DFT results

Measurements on Si3N4 (Fd-3m) find a formation enthalpy of -776 kJ/mol (powder, oxide melt drop solution calorimetry). γ-silicon nitride was studied in HSE06 (remark: doubtful: it includes the strain energy of another functional's geometry), where its ΔEf equals -1.10 eV per atom. Within B3LYP+SOC, Br₂CsF₂Rb in I4mm is found to have a C33 of 30.63 GPa, a C44 of 2.87 GPa, a Poisson's ratio νH in the Hill approximation of 0.344, a longitudinal acoustic velocity (polycrystalline average) of 2.454 km s⁻¹, a transverse acoustic velocity vT in polycrystalline form of 1.198 km s⁻¹ and a Debye temperature from elastic wave velocities of 127.2 K. GaInS₂ in C2/c was studied in GW (G0W0@r2SCAN), where its calculated electronic band gap equals 1.04 eV. D022 Ni₃V (sheared by +1.12% between the [100] and [001] axes) was studied in PET-OMat-S (machine-learned potential), where its frequency of the lowest Γ-point optical mode (negative values denote imaginary frequencies) equals 202.8 cm^-1. Within r2SCAN, Cl₂CsLi in P4/nmm is found to have a ΔEf of -2.17 eV per atom. Within PET-OMAD-S (machine-learned potential), CdMg₃Te₄ in P-4m2 is found to have a cell volume per atom of 33.6 Å³/atom. BaF₂Mg in R-3m was studied in PET-MAD-S 1.6 (machine-learned potential), where its C44 equals 26.34 GPa, its Poisson's ratio νH in the Hill approximation equals 0.342, its longitudinal acoustic velocity (polycrystalline average) equals 4.544 km s⁻¹, its transverse acoustic velocity vT in polycrystalline form equals 2.227 km s⁻¹ and its Debye temperature from elastic wave velocities equals 259.2 K. Within PBEsol, AsBr₂Cd₂S₄Sb in Cm is found to have a cell volume per atom of 23.3 Å³/atom. TiNb2Cr in P4/mmm was studied in PBEsol, where its frequency of the lowest Γ-point optical mode (negative values denote imaginary frequencies) equals 91.16 cm^-1. Within PET-OMat-S (machine-learned potential), MoRh₂Zn in P4/mmm (remark: without LO-TO splitting) is found to have a top zone-centre optical mode of 233 cm^-1. Within PBEsol, AlIn₂N₅Sc₂ in R3m is found to have a me* of 0.59 m_0. c-Zr3N4 in I-43d was studied in r2SCAN (remark: without LO-TO splitting), where its top zone-centre optical mode equals 676 cm^-1. CGe₅ in P2₁ (uniaxial strain ε = +3% along [010]) was studied in AM05, where its calculated electronic band gap equals 0.00 eV. AcNa₂S₃TeY in Pm was studied in r2SCAN, where its average high-frequency dielectric constant equals 5.151 and its direction-averaged n(0) equals 2.270. MgMoSe₄ in C2/c ((010) plane strained biaxially by +1.5%) was studied in r2SCAN+rVV10, where its strain energy equals 2.627 meV per atom and its ⟨σ∥⟩ (tension positive) equals 1.198 GPa. Within LDA, La₂Rh in Fm-3m is found to have a cell volume per atom of 27.5 Å³/atom.